BGe2As [I-42d] by PET-MAD-S 1.6 (machine-learned potential) => stiffness matrix element C44 74.57 GPa, highest Γ-point phonon frequency of the simulation cell 639.2 1/cm, Poisson's ratio (Voigt–Reuss–Hill average) 0.230, hardness (Vickers, empirical estimate) 8.903 GPa, longitudinal sound speed in the polycrystalline material 5.588 km/s, polycrystalline shear wave velocity 3.311 km/s
MgTaAu2 [P4/mmm] by MACE-MPA-0 (machine-learned potential) => E_form -0.27 eV atom⁻¹
YIrAs [I4_1md] by r2SCAN => V/N 20.1 Å³/atom
ordered Sc0.5In0.5N [Pmn2_1], 2 + 2 superlattice by PBEsol => reciprocal of the direction-averaged inverse hole effective mass 1.094 m₀, shear modulus (VRH average) 45.81 GPa, polycrystalline Young's modulus (Hill) 124.0 GPa, Poisson's ratio (Voigt–Reuss–Hill average) 0.353, longitudinal sound speed in the polycrystalline material 6.202 km/s, polycrystalline shear wave velocity 2.952 km/s
BSe, sheet, two layers, turned 180°, Se over Se by mBEEF => calculated bandgap 2.99 eV
MnIr2Co [P4/mmm] by SevenNet-0 (machine-learned potential) => shear modulus (VRH average) 70.31 GPa, polycrystalline Young's modulus (Hill) 191.5 GPa, stiffness matrix element C11 270.6 GPa, stiffness matrix element C12 194.7 GPa, stiffness matrix element C13 214.5 GPa, stiffness matrix element C33 305.5 GPa
Fe2RuRhPt2 [P4mm], 2 + 2 superlattice by PET-OMat-S (machine-learned potential) => V/N 13.3 Å³/atom
IrGaSi [P2/c], 2 + 2 superlattice by PBEsol => D(E) averaged from about 0.4 eV below to about 0.4 eV above E_F 0.278 states/eV per atom
CaPd2SiP [I4mm] by PBEsol => E_form -0.91 eV atom⁻¹
Sr2MnZnO2SeS [P3m1], 1 + 1 superlattice by PET-OMat-S (machine-learned potential) => shear modulus (VRH average) 26.27 GPa, polycrystalline Young's modulus (Hill) 68.21 GPa, stiffness matrix element C11 96.13 GPa, stiffness matrix element C12 42.78 GPa, stiffness matrix element C13 38.63 GPa, stiffness matrix element C33 78.47 GPa
NiCu3 [I4/mmm] by LAK (remark: doubtful: it includes the strain energy of another functional's geometry) => E_form 0.07 eV atom⁻¹
KErO2 [R-3m] by r2SCAN => max. atomic spin moment m_s 2.922 Bohr magnetons
BaSrMg2Co2Ga4 [P4/mmm], 2 + 2 superlattice by r2SCAN => E_form -0.24 eV atom⁻¹
Pt2InGaSi2 [P-4m2], 1 + 1 superlattice by r2SCAN-L (remark: doubtful: it includes the strain energy of another functional's geometry) => E_form -0.41 eV atom⁻¹
Ti2WAl2Ga [C2/m] by PBEsol => D(E) averaged from about 0.4 eV below to about 0.4 eV above E_F 0.704 states/eV per atom, shear modulus (VRH average) 95.49 GPa, polycrystalline Young's modulus (Hill) 235.6 GPa, highest Γ-point phonon frequency of the simulation cell 521.5 1/cm, Poisson's ratio (Voigt–Reuss–Hill average) 0.234, longitudinal sound speed in the polycrystalline material 6.240 km/s
In4HgSeS2 [P2/m] by PET-MAD-S 1.6 (machine-learned potential) => E_form -0.42 eV atom⁻¹
cadmium germanium nitride (CdGeN2) [I-42d] by LDA (remark: doubtful: it includes the strain energy of another functional's geometry) => E_form -0.41 eV atom⁻¹
ZrTa3Al2 [Fmm2] by LDA (remark: doubtful: it includes the strain energy of another functional's geometry) => E_form -0.14 eV atom⁻¹
Mg2Sn2SbPAs2 [P1], 1 + 1 superlattice by HSE06 => mean nearest-neighbour (NN) distance of antimony for a coordination number of 4 2.784 Å
cubic BaZrO3 [Pm-3m] by HSE06 => calculated bandgap 4.73 eV; vs experimental value: band gap = 4.97 eV (powder, 295 K, diffuse reflectance)
Co2TiSi2 [I4/mmm] by RPA@r2SCAN => E_form -0.48 eV atom⁻¹
BaSrGa6Al2 [Pmn2_1], 2 + 2 superlattice by r2SCAN => mean nearest-neighbour (NN) distance of strontium for a coordination number of 16 3.474 Å
cobalt monosilicide (CoSi) [Pmmn] by PBEsol+DMFT => maximum long-time d-shell magnetic moment in the paramagnetic phase 0.227 Bohr magnetons, largest instantaneous d-electron local moment 1.344 Bohr magnetons, quasiparticle mass enhancement 1.464
B2SbP [Pmc2_1] by PBEsol+D3(BJ) (remark: doubtful: the gap is so narrow that the bands may be inverted) => reciprocal of the direction-averaged inverse hole effective mass 0.333 m₀